[HSE06] GaLaCaSi in Amm2: volume = 26.1 Å^3/atom
[r²SCAN+rVV10] PbInAlMgO₆ in R3: calculated Eg (direct) = 1.952 eV
[LDA] ScU3Cu8Si8 in I4mm, +4.5% biaxial strain in the (001) plane: calculated band gap = 0.00 eV
[PBEsol] Sr3Zn6Ga3PbGe2 in Fmm2: ΔHf = -0.37 eV per atom
[r²SCAN+rVV10] RuI₃ in C2/m: bulk modulus K = 17 GPa
[SevenNet-0 (machine-learned potential)] Cu₂USr₂S₅ in C2/m, sheared by +4.5% between the [001] and [010] axes: E_strain = 2.345 meV atom⁻¹, τ = 0.767 GPa
[r2SCAN] Sn₂PbZnO₆ in R3: calculated band gap = 1.36 eV
[MACE-MPA-0 (machine-learned potential)] Pd in Fm-3m: bulk modulus K = 141 GPa; vs experiment: bulk modulus 193 GPa (compressibility)
[PET-OMat-S (machine-learned potential)] NiMo₄Ti₅ in P4/mmm: elastic constant C44 = 6.87 GPa, ν_VRH = 0.452, longitudinal acoustic velocity (polycrystalline average) = 4.988 km/s, vt (polycrystal) = 1.470 km/s, Debye temperature (elastic) = 200.6 K
[PET-OMat-S (machine-learned potential)] IrRhPt4Al8 in P2/m: volume = 15.4 Å^3/atom
[PET-OMat-S (machine-learned potential)] HfNbCN in R3m: ΔHf = -1.13 eV per atom
[SevenNet-l3i5 (machine-learned potential)] Sn₂AgPdCa in C2: volume = 24.5 Å^3/atom
[PBEsol] cubic AlPt₃: volume = 14.5 Å^3/atom
[PBEsol] CuCr2Se4 in Fd-3m, -2.25% uniaxial strain along [111], other dimensions held: net magnetization = 0.73 μB per atom; vs experiment: unstrained CuCr2Se4 (normal spinel, Fd-3m): saturation moment per atom 0.706 μB
[PBEsol] H₃GaNF₃ in Aem2, biaxial ε∥ = +1.5%, (010) plane: volume = 9.2 Å^3/atom; vs experiment: unstrained H3GaNF3 (Aem2): volume 9.14 Å³/atom (diffraction)
[rVV10] C₇H₆Bi₂ in P2₁: mh* (harmonic average over directions) = 0.591 m₀, isotropic shear modulus μ (Hill approximation) = 1.78 GPa, E_VRH = 5.05 GPa, ν_VRH = 0.418
[PBEsol] Cd₂BeSSe₂ in Cm (remark: doubtful): average electronic part of the relative permittivity = 6.844, zero-frequency electronic refractive index (directional average) = 2.616
[PET-OMat-S (machine-learned potential)] Ga₄CuIr₃La₂ in P4̄m2 (remark: without LO-TO splitting): highest Γ-point phonon frequency = 217 cm^-1
[LAK] Pd₃TaSi₅ in Imm2: DOS within ~0.2 eV of EF = 0.378 states/eV per atom
[vdW-DF-C09] beta-V₂O₅, biaxial ε∥ = -1%, (001) plane (remark: doubtful): mh* (harmonic average over directions) = 2.486 m₀
[r2SCAN] Nb2N in I41/amd: volume = 13.3 Å^3/atom
[GW (G0W0 from r²SCAN)] SnHfPb₂O₆ in P4/mmm: calculated Eg (direct) = 3.187 eV
[HSE06] Zn₄AuBa₅ in P4/mmm, +0.75% axial strain in the [100] direction: volume = 34.7 Å^3/atom
[rev-vdW-DF2] MnCa₂I₆ in P3̄1m, under an applied pressure of 2 GPa: lattice parameter along the a axis = 7.322 Å, lattice parameter c = 6.638 Å, ρ = 4.831 g cm⁻³, mean nearest-neighbour distance = 2.933 Å, minimum first-shell distance around I = 2.898 Å, longest I–X distance (X = first-shell neighbor) = 3.056 Å